Computed values

PET-OMAD-S (machine-learned potential) run on B1-MoN finished: formation enthalpy = -0.23 eV atom⁻¹; vs observed: MoN (phase not stated): formation enthalpy = -17 kcal/mol
PBE run on GeSi2 in C2/m finished: d_min(Si–first shell) = 2.358 Å, longest Si–neighbour distance in the first coordination sphere = 2.435 Å
PBEsol run on cubic PbCa3 in Pm-3m, (110)-plane biaxial strain: -2% finished: volume per atom = 30.1 A^3/atom
HSE06@PBE run on scheelite WSrO4 in I4_1/a, under an applied pressure of 5 GPa finished: calculated VBM–CBM gap = 6.34 eV
PBE run on V2O5, sheet, uniaxial strain of +1.5% parallel to the shortest primitive vector finished: calculated lowest direct bandgap = 2.340 eV
PBE run on orthorhombic Cu3CSe in Amm2, uniaxial strain ε = +0.8% along [010] finished: density of electronic states g(E) within roughly 0.2 eV on either side of the Fermi level = 0.496 states/eV per atom, ΔE vs. the undeformed cell = 0.176 meV/atom, axial stress under uniaxial loading (tensile positive) = 0.371 GPa
r2SCAN run on orthorhombic Ti3CaBa2O9 in Cmmm, strained +3.6% in shear between [001] and [100] (remark: doubtful: the result may have an error that comes from the set-up or the analysis) finished: me* = 0.62 m₀
PBEsol run on body-centered cubic Th finished: volume per atom = 30.6 A^3/atom; vs observed: volume = 34.71 Å³/atom (diffraction)
WC run on zinc-blende GaP in F-43m (remark: doubtful) finished: me* = 0.09 m₀; vs observed: electron mass = 0.254 m_e (n-type, cyclotron mass, B along [100], pulsed-field cyclotron resonance)
LDA run on rhombohedral GaCuS2 in R-3m, (0001)-plane biaxial strain: -3% finished: density of electronic states g(E) within roughly 0.2 eV on either side of the Fermi level = 0.370 states/eV per atom, mean Fermi velocity ⟨vF⟩ = 4.259 10⁵ m/s, ΔE vs. the undeformed cell = 16.75 meV/atom, average of the two in-plane principal stresses (tension taken as positive) = -6.258 GPa
PBE run on HfZr3O8 in I-42m finished: calculated lowest direct bandgap = 4.262 eV
LDA run on orthorhombic B5P2As2Sb in Imm2 finished: directionally averaged hole effective mass (harmonic mean) = 0.265 m₀
PET-OMat-S (machine-learned potential) run on trigonal SrBaSi4 in P-3m1 finished: volume per atom = 24.7 A^3/atom
PBEsol run on monoclinic MoW2Ge3Si3 in Cm, uniaxial strain ε = +0.75% along [001] finished: volume per atom = 14.2 A^3/atom
PET-MAD-S 1.6 (machine-learned potential) run on monoclinic Pb3GeSi2N8 in Pm (remark: without LO-TO splitting) finished: highest phonon wavenumber at q = 0 (without LO–TO splitting) = 940 cm⁻¹
r2SCAN run on Zn2SSe in P3m1, +1% biaxial strain in the (0001) plane finished: min. optical phonon freq. at Γ (imag. as negative) = 64.16 cm⁻¹
PBE+D3(BJ) run on orthorhombic VMo2WS8 in Pmm2 finished: volume per atom = 17.0 A^3/atom
PBE run on trigonal Cd2HgS2Se in P3m1 finished: density = 5.698 g/cc, mean distance to the closest neighbouring atom = 2.600 Å, a-axis lattice constant = 4.272 Å, c-axis length = 10.48 Å, mean distance d_avg of the 4 nearest atoms from the Hg site = 2.652 Å
PBEsol run on monoclinic GaIn5Sb6 in Pm, +2.4% strain along [010], no Poisson relaxation finished: axial stress under uniaxial loading (tensile positive) = 1.733 GPa
r2SCAN+D3(BJ) run on trigonal Ga3InSe3S in P3m1, under an applied pressure of 4.5 GPa finished: volume per atom = 22.4 A^3/atom
PET-OMat-S (machine-learned potential) run on monoclinic Sn3InAu in Cc, uniaxial strain ε = -1.5% along [001] finished: volume per atom = 26.1 A^3/atom
HSEsol run on hexagonal MoWO4 in P-6m2, (0001)-plane biaxial strain: +2% finished: calculated lowest direct bandgap = 1.962 eV
GFN1-xTB (tight binding) run on tetragonal CSi3 in P-4m2, strained +0.75% in shear between [100] and [001] finished: density of electronic states g(E) within roughly 0.2 eV on either side of the Fermi level = 0.102 states/eV per atom, ΔE vs. the undeformed cell = 0.278 meV/atom, τ = 0.670 GPa
RPBE run on 21R-SiC, (0001) in-plane biaxial strain of +2%, no out-of-plane cell relaxation finished: me* = 0.43 m₀; vs observed: unstrained SiC (α, wurtzite, P63mc): electron mass = 0.6 m_e
PBE run on tetragonal Ga2FeTe4 in P-42m, (001)-plane biaxial strain: +3% (remark: not the ground state) finished: density of electronic states g(E) within roughly 0.2 eV on either side of the Fermi level = 0.354 states/eV per atom, spin polarisation of the electronic states near the Fermi level = -55.43 %, maximum site-projected spin moment = 3.007 μ_B
MACE-MPA-0 (machine-learned potential) run on SnC7 in P-43m finished: min. optical phonon freq. at Γ (imag. as negative) = 235.8 cm⁻¹
PBEsol run on tetragonal Ti3Nb2N5 in I4/mmm finished: formation enthalpy = -1.66 eV atom⁻¹
r2SCAN run on γ-GaSe in R3m, +1.2% biaxial strain in the (0001) plane finished: directionally averaged hole effective mass (harmonic mean) = 0.288 m₀; vs observed: GaSe (phase not stated): hole mass = 0.5 m_e (density-of-states, approximate value, p-type, Hall constant)
WC run on orthorhombic Ti2SrBaO6 in Amm2, uniaxial strain ε = -3% along [001] finished: calculated lowest direct bandgap = 1.893 eV; vs observed: Ti2SrBaO6 (alloy, Pm-3m): smallest direct gap = 3.96 eV (film, optical transmittance)
PW91 run on orthorhombic NiPdPtFe in Pmmm finished: net spin moment = 1.17 Bohr magnetons per atom
PBE run on rhombohedral Sn2ZnCdO6 in R3, strained +1.2% in shear between [0001] and [11-20] finished: calculated VBM–CBM gap = 1.07 eV
PBEsol run on rhombohedral Ge4S3Se in R-3m, under an applied pressure of 1.5 GPa finished: volume per atom = 19.9 A^3/atom